DFT results

| crystal | symmetry | case | experimental value | functional | remark | result |
|---|---|---|---|---|---|---|
| PtN2O2 | R-3m | - | - | r2SCAN+D3(BJ) | without LO-TO splitting | top optical phonon 2421 cm⁻¹ |
| Sc-Ru-Zn compound Sc2RuZn2 | I4/mmm | - | - | PET-OMat-S (machine-learned potential) | - | volume 17 Å³ per atom |
| ScZrRuFe | F-43m | -2.25% biaxial strain in the (001) plane, other dimensions held | - | r2SCAN | - | mean distance to the nearest neighbour 2.712 Å; shortest distance from Sc to its first shell of neighbours 2.712 Å; longest distance from Sc to its first shell of neighbours 2.712 Å |
| HfSiO4 | P-421m | - | HfSiO4 (I41/amd): highest zone-centre phonon 1018 cm⁻¹ (Raman spectroscopy) | PBEsol | without LO-TO splitting | top optical phonon 866 cm⁻¹ |
| TiNbMoGe (titanium niobium molybdenum germanide) | P4mm | - | - | PET-OMat-S (machine-learned potential) | - | lowest optical phonon at the zone centre (negative if imaginary) 150.8 cm⁻¹ |
| Ta2CO | P4/mmm | - | - | rev-vdW-DF2 | - | lowest optical phonon at the zone centre (negative if imaginary) -149.5 cm⁻¹ |
| MoP (molybdenum phosphide) | P-6m2 | - | - | HSE06 | - | density of states within about 0.2 eV of the Fermi level 0.289 states/eV per atom; mean Fermi velocity 7.853 10⁵ m/s |
| RbAg2H3 (rubidium silver hydride) | Immm | - | - | LMBJ | - | mean electron mass 0.39 electron masses |
| AgLaCoAl2 | P4/mmm | on the lattice of MgLaCoAl2 | - | HSE06 | - | net moment 0.3 μB per atom |
| Ir-Cd compound Ir2Cd3 | P-3m1 | - | - | LAK | - | density of states within about 0.2 eV of the Fermi level 0.648 states/eV per atom |
| Cs2NaGaBr6 (cesium sodium gallium bromide) | Fm-3m | - | - | PBEsol | without LO-TO splitting | top optical phonon 185 cm⁻¹ |
| Li3PS4 | P-43m | - | - | r2SCAN | - | theoretical band gap 1.8 eV |
| InGa3P4 (indium gallium phosphide) | Amm2 | - | - | r2SCAN | - | static permittivity 11 |
| ScGaAl2N4 (scandium gallium aluminum nitride) | P3m1 | ε_[0001] = +0.5%, uniaxial | - | r2SCAN0 | - | theoretical band gap 5.0 eV |
| HfZrTiSe6 (hafnium zirconium titanium selenide) | P312 | - | - | LDA (VWN) | - | density of states within about 0.2 eV of the Fermi level 0.155 states/eV per atom |
| In-Sn compound InSn | P4/mmm | ε_[100] = +2%, uniaxial | unstrained InSn (phase not stated): band gap 0 eV (a metal, no gap) | LDA | - | theoretical band gap 0.0 eV |